sodium manganese oxide Na3Mn2O5 (space group P1) by r2SCAN+U → volume 10.5 Å³/atom
intermetallic Mg2Zr3 (space group I4/mmm) by DFT (r2SCAN) → formation energy -0.01 eV/atom
cesium copper hydride CsCuH4 (space group P4/mmm) by AFQMC on cohesion (with the RPA's size correction) → cohesive energy by AFQMC 2.18 eV per atom, share of the cohesive energy that comes from correlation 44 %
intermetallic Fe11Rh2Pt3 (space group Pm-3m) by DFT (r2SCAN) → magnetic moment 2.33 μB/atom
Th2OsTe (space group R-3m) by DFT (PBE) → volume 29.3 Å³/atom
W3IrB3 (space group Cmcm) by DFT (r2SCAN) → calculated band gap 0.00 eV
intermetallic Lu2Pd2ZnGa (space group P-62m) by DFT (r2SCAN) → density 10.41 g/cm³, energy above competing phases 9 meV/atom, cohesive energy 4.36 eV/atom, states at Fermi level 0.61 per eV per atom
Lu2CI2 (space group Ibam) by r2SCAN+rVV10 → formation energy -0.94 eV/atom
yttrium hafnium tantalum oxide YHfTaO6 (space group Pc) by DFT (r2SCAN) → volume 12.1 Å³/atom
FeO (iron monoxide) (space group I41/a) by r2SCAN+U → largest atomic moment 3.43 μB [measured: FeO (Fm-3m): ordered moment = 4.03 μB (for Fe, for the composition Fe₀.₉₉O, at 8 K, by neutron diffraction, on a powder)]
SrGeN2 (space group I-42d) by DFT (r2SCAN) → density 5.45 g/cm³, energy above competing phases 23 meV/atom, cohesive energy 4.52 eV/atom
HgF2 (mercury difluoride) (space group Pmm2) by DFT (r2SCAN) → magnetic moment 0.00 μB/atom